DFT results

| crystal | symmetry | theory | remark | result | lab value |
|---|---|---|---|---|---|
| β-FeKSiO$_{4}$ | - | DFT (PBE) | - | density 2.78 g/cm³; energy above competing phases -12 meV/atom; cohesive energy 5.35 eV/atom | - |
| CuLa$_{2}$TlO$_{6}$ | No. 14 | r2SCAN meta-GGA | - | density 7.91 g/cm³; cohesive energy 5.27 eV/atom | - |
| CsHSe | No. 160 | r2SCAN+rVV10 | - | density 3.68 g/cm³; energy above competing phases 39 meV/atom; cohesive energy 2.79 eV/atom | - |
| cesium thioantimonate(V) | No. 62 | r2SCAN+rVV10 | - | energy of formation -1.14 eV/atom | - |
| perovskite TiYO$_{3}$ | - | r2SCAN+U+rVV10 | - | largest atomic moment 0.68 μB; magnetisation 0.20 T; lead of parallel spins over the best other order 4 meV per magnetic atom | ordered moment = 0.753 μB (for Ti, 2 K, neutron powder diffraction), saturation moment per atom = 0.16 μB (orthorhombic GdFeO3-type perovskite, single crystal, magnetometry) |
| NbLiN$_{2}$ | No. 166 | derived from r2SCAN and from the RPA on formation and cohesion (on PBE's orbitals) | - | correction by the RPA to the formation energy 0.16 eV per atom | - |
| ScTlSe$_{2}$ | No. 166 | r2SCAN+rVV10 | - | energy of formation -1.46 eV/atom | - |
| ErCuS2 | P3m1 | HSE06 hybrid DFT | 4f levels left out | theoretical least direct gap 3.09 eV | - |
| spinel mercury chromium selenide | - | HSE06 hybrid DFT | - | theoretical least direct gap 0.66 eV; density 6.51 g/cm³ | band gap = 0.84 eV (spinel, 300 K, optical measurements) |
| disodium hexafluorotitanate | No. 164 | r2SCAN meta-GGA | - | density 2.89 g/cm³; energy above competing phases 37 meV/atom; cohesive energy 4.77 eV/atom | density = 2.78 g/cm³ (hexagonal) |
| Cu$_{2}$Na$_{3}$SiP$_{3}$ | No. 12 | r2SCAN+rVV10 | - | net moment 0.00 μB/atom | - |
| Ni$_{3}$Rb$_{2}$Se$_{4}$ | No. 70 | r2SCAN meta-GGA | - | net moment 0.00 μB/atom | - |